HSE06 hybrid DFT run on Rb₂K₃AuO₂Te in No. 25 finished: calculated minimum direct band gap = 2.537 eV, harmonic mean of the directional hole effective masses = 1.763 mₑ
HSE06 hybrid DFT run on CuAu-I Ga₀.₅Al₀.₅As, (100)-plane biaxial strain: -1.5% finished: calculated minimum direct band gap = 1.861 eV
HSE06 hybrid DFT run on hawleyite (CdS), uniaxial [001] strain of +2%, laterally clamped finished: calculated minimum direct band gap = 1.834 eV [experimental value: unstrained CdS (sphalerite, F-43m): band gap 2.42 eV (298 K)]
DD-r2SCANH run on β-V2O5 in P21/m, +2.4% biaxial strain in the (001) plane finished: calculated minimum direct band gap = 3.482 eV [experimental value: unstrained V2O5 (Pmmn): smallest direct gap 2.3 eV (powder, diffuse reflectance)]
HSE06 hybrid DFT run on ZnGeN2 in R3m finished: calculated minimum direct band gap = 0.547 eV [experimental value: ZnGeN2 (Pna21): band gap 3.2 eV (powder, diffuse reflectance at room temperature)]
DD-r2SCANH run on YAt₃ in No. 63 finished: calculated minimum direct band gap = 2.558 eV
r2SCAN0 run on alpha-Zn₂V₂O₇, (001)-plane biaxial strain: +1% finished: calculated minimum direct band gap = 5.223 eV
optB86b-vdW run on ordered Mg₀.₄Hg₀.₂Zn₀.₄O in No. 160, pressure: 12 GPa (remark: doubtful: the gap is so narrow that the bands may be crossed or inverted) finished: calculated minimum direct band gap = 0.069 eV
mBJ run on MgZn₂Te₃ in No. 156 finished: calculated minimum direct band gap = 2.464 eV
evGW0@r2SCAN run on CuCN in No. 183 finished: calculated minimum direct band gap = 2.358 eV
HSE06 hybrid DFT run on AgCuAl₂O₄ in No. 187, (0001)-plane biaxial strain: -1% finished: calculated minimum direct band gap = 3.560 eV
SCAN0 run on NaCuHgSnSe₄ in No. 82, (110)-plane biaxial strain: +1.2% finished: calculated minimum direct band gap = 1.425 eV
HSE03 run on CdGa2S4 in P-42m finished: calculated minimum direct band gap = 2.650 eV [experimental value: CdGa2S4 (thiogallate, I-4): smallest direct gap 3.25 eV (300 K, forbidden transition, optical)]
DD-RSH-CAM run on Pb₂CdS₃ in No. 71, (001)-plane biaxial strain: +3% finished: calculated minimum direct band gap = 1.696 eV
SG4 run on Cs₂SF₄Cl₂ in No. 87, in the Cs₂SeF₄Cl₂ lattice finished: calculated minimum direct band gap = 2.252 eV
HSE06 hybrid DFT run on Sn₂O₃ in No. 148, (0001)-plane biaxial strain: -1.2% finished: calculated minimum direct band gap = 3.500 eV
HSE06 hybrid DFT run on LiYAuTl in F-43m (remark: doubtful: the gap is so narrow that the bands may be crossed or inverted) finished: calculated minimum direct band gap = 1.245 eV
SCAN run on Ga₄CN₂O in No. 121 finished: calculated minimum direct band gap = 1.978 eV
HSE06 hybrid DFT run on Pb5SSe3Te in I4mm finished: calculated minimum direct band gap = 0.868 eV
HSE06 hybrid DFT run on RbKS₅ in No. 8, pressure: 3 GPa finished: calculated minimum direct band gap = 2.374 eV
HSE06+D3 run on SiH₃I in No. 31, pressure: 4.5 GPa finished: calculated minimum direct band gap = 3.351 eV
DSH run on Ba2SrZr3O9 in P3m1, on the lattice of Ba2SrTi3O9 finished: calculated minimum direct band gap = 6.501 eV
N12-SX run on ordered W₀.₅Mo₀.₅S₂ in No. 187, (0001)-plane biaxial strain: +3% finished: calculated minimum direct band gap = 1.572 eV [experimental value: unstrained W0.5Mo0.5S2 (alloy, P63/mmc): smallest direct gap 1.92 eV (80 K, reflectance)]
PBE0 run on Cs₂Pd₂PtSe₄ in No. 69, (010)-plane biaxial strain: -0.75% finished: calculated minimum direct band gap = 2.746 eV